Computed values

Compound & Symmetry & System & Method & Result & experiment \\
\hline
GaAlSe2Br2 & Pm & - & r2SCAN & compression modulus 14 GPa & - \\
ZnSc4N3 & P63/mmc & - & r²SCAN, with a core hole & mean Sc 2p3/2 core-level binding energy from core-hole calculations 398.65 eV; site-to-site spread in Sc 2p3/2 binding energy (max − min) 0.20 eV & - \\
sodium silver aluminum germanide Na2AgAl4Ge2 & I4/mmm & spin-orbit: if heavy & phonons alone in r²SCAN, at 300 K & phonon-limited electrical resistivity at 300 K (r2SCAN, including any spin-orbit correction) 24.26 μΩ-cm; electron MFP at 300 K (r²SCAN, incl. SOC correction if any) 15.6 nm & - \\
cesium scandium bromide CsScBr4 & P21/c & - & HSE06 & calculated band-gap energy 4.55 eV & - \\
Y3InN & Pm-3m & - & r²SCAN with the coupling to phonons & electronic heat capacity coefficient calculated with r2SCAN, after any correction for spin-orbit interaction 5.65 mJ/(mol K²) & - \\
Mg3Zr9C2N10 & P-3m1 & - & r2SCAN & width of the spectral range with hyperbolic behavior 0.00 eV; CIE 1976 a,b chroma 33; L* value 41; a* value 30; b* value -12; minimum plasma energy over polarizations 4.47 eV & - \\
HfTeO5(10-2) slab & C2/c & - & r2SCAN & surface energy 1.08 J/m2 & - \\
GaB4N5 & I-4m2 & - & r2SCAN & modulus of rigidity (G) 286 GPa; elastic modulus (E) 669 GPa & - \\
silver magnesium aluminum sulfide AgMg2AlS4 & Pmn21 & - & HSE06+D3 & calculated smallest direct band-gap energy E_g,dir 4.05 eV; ρ 3.04 g/cm3; energy relative to the most stable decomposition products 50 meV per atom & - \\
Be2PoTe & I-42d & - & r²SCAN+rVV10 & modulus of rigidity (G) 39 GPa; elastic modulus (E) 95 GPa & - \\
monazite-type anhydrous calcium sulfate & - & - & r²SCAN+rVV10 & atomic volume 12.6 Å^3/atom & CaSO4 (Cmcm): volume = 12.72 Å³/atom (diffraction) \\
Zr7I6Br8 & R3 & temperature: 900, bands: hse06, doping: 19 & r²SCAN's bands fitted to HSE06's (with spin-orbit coupling) & HSE06+SOC band gap of the bands used (negative for band overlap) 1.00 eV & - \\
GeO2 & I4/m & (210) surface & r2SCAN & surface energy 0.93 J/m2 & - \\
beta-MgPd3 & - & - & r2SCAN & ΔE_f -0.47 eV per atom & - \\
MgCr2O4 & Fd-3m & temperature: 600 & HSE06 & proportion of heat-carrying phonon scattering due to 4-phonon interactions at 600 K (Peierls-Boltzmann equation, HSE06 hybrid functional) 6.6 %; HSE06 BTE mean free path Λ_50 at 50% thermal conductivity accumulation at 600 K 90.4 nm & - \\
LiPo4Te3 & Pbam & wavelength: 633, thickness: 10 & r²SCAN, for the best-conducting or the mean polarisation & lowest plasmon energy ħω_p (highest-conductivity or averaged polarization) 4.41 eV & - \\